We ran DFT-r2SCAN on Os₂LaB₂ (Fddd) and found that its cell volume per atom is 15 Å³ per atom. When Ag₂BaSiSe₄ (I222) is calculated with r2SCAN+rVV10, the cell volume per atom is 26 Å³ per atom. We ran DFT-r2SCAN on Au₅Rb (P6/mmm) and found that its cell volume per atom is 22 Å³ per atom. When Au5Rb (P6/mmm) is measured, the volume is 21.29 Å³/atom (diffraction). We ran DFT-HSE06 on Sn₂Al₂Ca₂O₉ (Pbcn) and found that its cell volume per atom is 12 Å³ per atom. In the lab, Sn2Al2Ca2O9 (Pbcn) shows a volume of 12.25 Å³/atom (293 K, diffraction). We ran DFT-HSE06 on WCa₂SrO₆ (R3) and found that its cell volume per atom is 14 Å³ per atom. When Hg₄Zr₂Hf₃C₄ (R3̄m) is calculated with DFT-r2SCAN, the cell volume per atom is 17 Å³ per atom. We ran r2SCAN+U on CoRb₂As₂O₇ (P4̄2₁m) and found that its cell volume per atom is 17 Å³ per atom. When Ca₂CO₄ (Pnma) is calculated with DFT-r2SCAN, the cell volume per atom is 10 Å³ per atom. Experiment gives it a volume of 9.22 Å³/atom (diffraction). When BaIrZn (P4/nmm) is calculated with DFT-r2SCAN, the cell volume per atom is 24 Å³ per atom. We ran DFT-r2SCAN on Al₄Fe₃ (C2/m) and found that its cell volume per atom is 13 Å³ per atom. When Zn₂CuYO₄ (P3̄m1) is calculated with DFT-r2SCAN, the cell volume per atom is 13 Å³ per atom. When AlInAs₂ (Pna2₁) is calculated with DFT-HSE06, the cell volume per atom is 25 Å³ per atom. We ran DFT-r2SCAN on FeTiGe (Pnma) and found that its cell volume per atom is 14 Å³ per atom. We ran r2SCAN+rVV10 on Bi₂LaO₄I (P4/mmm) and found that its cell volume per atom is 19 Å³ per atom. Experimentally, it has a volume of 19.32 Å³/atom (diffraction). When HfCa₃P₂Se₂ (R3̄m) is calculated with r2SCAN+rVV10, the cell volume per atom is 23 Å³ per atom. We ran DFT-r2SCAN on EuCu₁₁SiO₁₆P₃ (Cm) and found that its cell volume per atom is 12 Å³ per atom. We ran DFT-r2SCAN on Ti₈CuN₄S₈ (R3̄m) and found that its cell volume per atom is 14 Å³ per atom. When GaTaIr₂ (P4/mmm) is calculated with DFT-r2SCAN, the cell volume per atom is 15 Å³ per atom. We ran DFT-r2SCAN on Co₃Ta (P6₃/mmc) and found that its cell volume per atom is 12 Å³ per atom. In the lab, Co3Ta (Pm-3m) shows a volume of 12.36 Å³/atom (diffraction). When GaFe₁₁Y (P4/nmm) is calculated with DFT-r2SCAN, the cell volume per atom is 14 Å³ per atom. We ran r2SCAN+rVV10 on LiF₂ (Pnnm) and found that its cell volume per atom is 9 Å³ per atom. When AlRuMgLi (F4̄3m) is calculated with DFT-r2SCAN, the cell volume per atom is 14 Å³ per atom. When Ir₄Zr₃ (R3̄) is calculated with DFT-r2SCAN, the cell volume per atom is 17 Å³ per atom. When ScAsO₃ (R3̄) is calculated with r2SCAN+rVV10, the cell volume per atom is 14 Å³ per atom.